DFT results

PBEsol run on TiS (P-6m2, No. 187) finished: elastic constant C13 = 101.1 GPa, elastic constant C33 = 353.5 GPa, elastic constant C44 = 160.4 GPa, Poisson's ratio (Hill average) = 0.211, longitudinal speed of sound in a polycrystal = 8.127 km/s, transverse speed of sound in a polycrystal = 4.920 km/s
PBEsol run on delta-TiH2 (Fm-3m, No. 225), external pressure of 4 GPa finished: lowest optical phonon at the zone centre (negative if imaginary) = 1201 cm⁻¹
PBEsol run on LaAuGe (P63mc), -1.5% biaxial strain in the (0001) plane (remark: doubtful) finished: resistivity from phonons at 300 K (in the basal plane) = 75.65 μΩ cm, resistivity from phonons at 300 K (along c) = 238.6 μΩ cm, electron-phonon coupling constant λ = 0.289, electrons' mean free path at 300 K = 9.393 nm
r2SCAN run on CaF2 (Fm-3m) finished: calculated band gap = 8.07 eV; vs expt.: optical gap 11.11 eV (single crystal, synchrotron normal-incidence reflectance)
PBE+D3 run on ordered Ga0.5Al0.5Sb (P-4m2, No. 115), -1.2% biaxial strain parallel to (001) finished: mean electron effective mass = 0.12 m_e
rev-vdW-DF2 run on ordered Ga0.5Al0.5P (P3m1, No. 156), +2% biaxial strain parallel to (0001) finished: energy relative to the unstrained cell = 9.253 meV/atom, mean in-plane stress, positive in tension = 3.557 GPa
LDA run on B2 YMg finished: calculated band gap = 0.00 eV
rev-vdW-DF2 run on TiGe3 (I4/mmm), on the lattice of TiGa3 finished: calculated band gap = 0.00 eV
PBEsol run on Al3N2As (P3m1, No. 156) finished: density of states within about 0.2 eV of the Fermi level = 0.213 states/eV per atom, Drude plasma energy (mean over directions) = 4.568 eV, Drude plasma energy (in the basal plane) = 4.925 eV, Drude plasma energy (along c) = 3.751 eV, resistivity times mean free path, ρλ (mean over directions) = 17.45 10⁻¹⁶ Ω m², resistivity times mean free path, ρλ (in the basal plane) = 15.51 10⁻¹⁶ Ω m²
PBEsol run on Ga2AlBN4 (P-42m, No. 111), +2.25% biaxial strain parallel to (001) finished: strain normal to the (001) plane = -2.335 %
SevenNet-0 (machine-learned potential) run on V (Im-3m) finished: volume = 13.5 Å³/atom; vs expt.: volume 13.78 Å³/atom (diffraction)
MACE-MPA-0 (machine-learned potential) run on Ga2InAs2Sb (I-4m2) finished: bulk modulus = 51 GPa
PBEsol run on LiNCO (R3m, No. 160) finished: volume = 10.7 Å³/atom
PBEsol run on TaP (P-6m2, No. 187), constrained to the MoP lattice finished: density of states within about 0.2 eV of the Fermi level = 0.152 states/eV per atom, mean Fermi velocity = 4.626 10⁵ m/s
PBEsol run on cubic BAs, [111] axis strained uniaxially by +1.2% finished: lattice constant a = 4.793 Å, density = 5.173 g/cm³, mean distance to the nearest neighbour = 2.071 Å, shortest distance from B to its first shell of neighbours = 2.071 Å, longest distance from B to its first shell of neighbours = 2.087 Å, mean transverse strain = -0.125 %; vs expt.: unstrained BAs (F-43m): a = 4.78 Å (powder X-ray diffraction); unstrained BAs (zincblende, F-43m): density 5.22 g/cm³ (300 K)
PBE+D3 run on K2S (Fm-3m) finished: volume = 33.6 Å³/atom; vs expt.: volume 33.65 Å³/atom (diffraction)